First-principles data

zinc-blende AlAs (F-43m), -1.5% biaxial strain parallel to (001)
functional: GFN1-xTB (tight binding)
volume: 21.4 Å³ per atom
measured: unstrained AlAs (F-43m): volume = 22.67 Å³/atom (diffraction)

InB3Al2N6 (P3m1)
functional: DFT-PBE
density: 4.349 g/cm³
mean distance to the nearest neighbour: 1.671 Å
lattice constant a: 2.932 Å
lattice constant c: 14.63 Å
mean distance from the B site to its 4 nearest neighbours: 1.707 Å

ordered Hf0.25Ti0.75Si (Pm), -1.5% biaxial strain parallel to (001)
functional: DFT-PBE
calculated band gap: 0.00 eV

NbAgO3 (R-3)
functional: DFT-r2SCAN
volume: 13.5 Å³ per atom
measured: NbAgO3 (Pbcm): volume = 12.15 Å³/atom (292 K, diffraction)

NbTaLi2O6 (C2/m)
functional: DFT-PBE
remark: doubtful: it includes the strain energy of another functional's geometry
formation energy: -2.58 eV per atom

Sn3S4Se2 (C2/m), C2/m order with 39% unlike pairs
functional: HSE06+D3(BJ)
remark: doubtful: the k-points may have missed a band edge, or a crossing of bands
calculated smallest direct gap: 1.780 eV

KInBr2 (P-3m1)
functional: DFT (LDA)
remark: doubtful
hole mass (harmonic mean over directions): 1.029 m_e

AuCu3-type Pt3Y
functional: r2SCAN+rVV10
volume: 17.1 Å³ per atom
measured: volume = 16.84 Å³/atom (diffraction)

Co4Na3KF12 (Pm)
functional: PBE+U
lattice constant a: 5.571 Å
lattice constant b: 8.005 Å
lattice constant c: 5.709 Å
β of the conventional cell: 90.20 °

CsO (Immm), (100) plane strained biaxially by +2%, remaining dimensions unchanged
functional: vdW-DF-C09
energy relative to the unstrained cell: 4.747 meV/atom
mean in-plane stress, positive in tension: 1.488 GPa

Cu3Au-type MnPt3
functional: DFT-PBE
volume: 15.2 Å³ per atom
measured: volume = 14.83 Å³/atom (diffraction)

Mg3Sb (Pm-3m)
functional: PET-OMAD-S (machine-learned potential)
bulk modulus: 46 GPa

Be2Cd2S3Te (P3m1)
functional: DFT-PBE
remark: without LO-TO splitting
highest zone-center phonon: 597 cm⁻¹

Ti2CaBaO6 (P4/mmm), with the lattice vectors of BaSrTi2O6
functional: TASK
electron effective mass: 0.68 electron masses

Mg2NCl (R-3m)
functional: DFT-PBEsol
lattice constant a: 3.286 Å
lattice constant c: 17.78 Å
density: 2.940 g/cm³
mean distance to the nearest neighbour: 2.291 Å
shortest distance from Mg to its first shell of neighbours: 2.146 Å
longest distance from Mg to its first shell of neighbours: 2.146 Å
measured: a = 3.299, c = 17.857 Å (powder X-ray diffraction)

Al2InP3 (I-4m2), with the lattice vectors of InAl2As3
functional: PET-MAD-S 1.6+D3(BJ) (machine-learned potential)
elastic constant C44: 48.80 GPa

Ni5CoIr2Si8 (Pm), at a pressure of 1.5 GPa
functional: DFT-PBE
lattice constant a: 5.251 Å
lattice constant b: 3.326 Å
lattice constant c: 11.66 Å
density: 7.843 g/cm³
mean distance to the nearest neighbour: 2.303 Å
shortest distance from Co to its first shell of neighbours: 2.256 Å

SnPbO2 (P4mm), -1% strain applied along the [001] axis
functional: PBE+D3(BJ)
electron effective mass: 0.25 electron masses

YGa3O6 (R3), -3% biaxial strain in the (0001) plane, other dimensions held
functional: r2SCAN+D3(BJ)-ATM
electron effective mass: 0.33 electron masses

TiScN2 (P4/mmm), at a pressure of 15 GPa
functional: DFT-r2SCAN
lowest optical phonon at the zone centre (negative if imaginary): 298.5 cm⁻¹

NiCo3Si8 (R-3m), (10-10) plane strained biaxially by +2%, remaining dimensions unchanged
functional: DFT-PBE
density of states within about 0.4 eV of the Fermi level: 0.302 states/eV per atom
energy relative to the unstrained cell: 12.02 meV/atom
mean in-plane stress, positive in tension: 7.167 GPa

Zn3Pd (P-6m2)
functional: CHGNet 0.3.0 (machine-learned potential)
remark: doubtful: it relaxed to a cell whose proportions differ from the given one's by over 8%
volume: 15.1 Å³ per atom

HfSeO, sheet
functional: DFT-PBE
remark: doubtful
electron affinity: 2.51 eV

GaZn2Mg6N (P4/mmm)
functional: PBE+D3
remark: doubtful
density of states within about 0.2 eV of the Fermi level: 0.442 states/eV per atom

Sb (Pm-3m), at a pressure of 0.5 GPa
functional: WC
bulk modulus: 67 GPa
measured: Sb (R-3m) at ambient pressure: bulk modulus = 42 GPa (298 K)

Pb9Si (R3m)
functional: PBE+D3(BJ)
remark: doubtful: it includes the strain energy of another functional's geometry
formation energy: 0.42 eV per atom

NiZrSi2 (P4/mmm)
functional: WC
density of states within about 0.2 eV of the Fermi level: 0.466 states/eV per atom
mean Fermi velocity: 4.816 10⁵ m/s

NiErP (P6_3/mmc)
functional: DFT-PBE
lattice constant a: 3.879 Å
lattice constant c: 15.20 Å

Al2Ni3Ti3 (Pm), +1% strain applied along the [001] axis
functional: DFT-r2SCAN
density of states within about 0.2 eV of the Fermi level: 0.819 states/eV per atom

Co3NiPt (P3m1), with the lattice vectors of PtNiAl3
functional: DFT-PBEsol
mean distance to the nearest neighbour: 2.464 Å
mean distance from the Co site to its first shell of neighbours: 2.641 Å

Mo3Al (R-3m)
functional: MACE-MPA-0 (machine-learned potential)
formation energy: -0.04 eV per atom

VTi3O8 (C2/m)
functional: LAK
largest spin moment on one atom: 0.952 μB